Computed values

| Crystal | Space group | System | Functional | Average volume per atom [Å^3/atom] | experiment |
|---|---|---|---|---|---|
| Ta2NbRu3 | P4/mmm | - | MACE-MPA-0 (machine-learned potential) | 16.2 | - |
| silver antimony sulfide | R3m | - | DFT (r2SCAN) | 23.6 | AgSbS2 (C2/c): volume = 23.17 Å³/atom (diffraction) |
| Zr2GeSiS2 | P-4m2 | (001) in-plane biaxial strain of +1.6% | PET-OMat-S (machine-learned potential) | 17.9 | - |
| NiSnAs2 | R3m | - | DFT (PBE) | 23.5 | - |
| Al4Se3S | P3m1 | - | DFT-LDA | 23.2 | - |
| tetragonal SrHfO3 | I4/mcm | -2.4% biaxial strain in the (001) plane | DFT (PBE) | 13.4 | - |
| B20 RuGe | P213 | - | PET-OMat-S (machine-learned potential) | 14.6 | - |
| ZrTiSi2 | Cmmm | - | MACE-MPA-0 (machine-learned potential) | 16.4 | - |
| Cs2Ag2TiSe4 | P42/mcm | - | PET-MAD-S 1.6 (machine-learned potential) | 30.6 | - |
| SrGa2In2 | Imm2 | -0.8% biaxial strain in the (010) plane | DFT (PBE) | 25.9 | - |
| Ti8Al4CN3 | P-3m1 | - | DFT (PBE) | 13.4 | - |
| HfTe2 | P-3m1 | - | r2SCAN+rVV10 | 30.8 | - |
| Ta3WC2 | P-3m1 | P-3m1-type order, 25% pairs of dissimilar atoms | PET-MAD-S 1.6 (machine-learned potential) | 13.4 | - |
| Hf5ZrCN5 | Cm | - | PET-OMat-S (machine-learned potential) | 11.9 | - |
| Ti6CN5 | P2/m | - | PET-MAD-S 1.6 (machine-learned potential) | 9.7 | - |
| MgSn5O6 | Cm | pressure: 9 GPa | PBE+D3(BJ) | 14.7 | - |